Compound & Symmetry & Case & experimental value & Functional & Remark & Result \\
\hline
Hg5ZnSe5Te & P3 & (0001) in-plane biaxial strain of +2% & - & PBEsol & - & volume 29.3 Å³ per atom \\
Mn4CoGe & Cmmm & - & - & HSE06 & - & net moment 3.10 μB per atom \\
bcc titanium & - & - & volume 17.68 Å³/atom (298 K, diffraction) & r2SCAN & - & volume 17.2 Å³ per atom \\
Fe4Pd3Pt2 & Imm2 & - & - & PBEsol & - & net moment 1.45 μB per atom \\
Au2N4TeSe & P-1 & P-1 atomic arrangement with 67% mixed pairs & - & PET-OMat-S+D3(BJ) (machine-learned potential) & doubtful: it relaxed to a cell whose proportions differ from the given one's by over 8% & volume 25.3 Å³ per atom \\
ZrSnS4 & P-4m2 & -1% uniaxial strain along [001] & - & r2SCAN & - & volume 23.7 Å³ per atom \\
CaMg5As4 & P-3m1 & (0001) in-plane biaxial strain of +2%, no out-of-plane cell relaxation & - & HSE06 & - & mean electron mass 0.34 electron masses \\
Nb5Si3 & P63/mcm & - & density 7.05 g/cm³ (hexagonal, stabilized by carbon, nitrogen and boron), a = 7.505, c = 5.227 Å (Mn5Si3 type, Nowotny phase) & r2SCAN & - & density 7.035 g/cm³; mean distance to the nearest neighbour 2.608 Å; lattice constant a 7.552 Å; lattice constant c 5.246 Å; mean distance from the Nb site to its first shell of neighbours 2.946 Å \\
Ga3B5N6Sb2 & Pm & - & - & HSE06 & doubtful & computed smallest direct gap 0.465 eV \\
Sn2GeSi & P-6m2 & - & - & PET-OMAD-S (machine-learned potential) & - & volume 27.7 Å³ per atom \\
Ba3Mg4Zn2Sb6 & P31m & - & - & PET-MAD-S 1.6 (machine-learned potential) & - & volume 31.3 Å³ per atom \\
Cu4I3Cl & P-43m & -1% biaxial strain in the (001) plane & - & B3PW91 & doubtful: differences from other cells or methods may come from unequal k-meshes, smearings or other settings & computed smallest direct gap 2.604 eV \\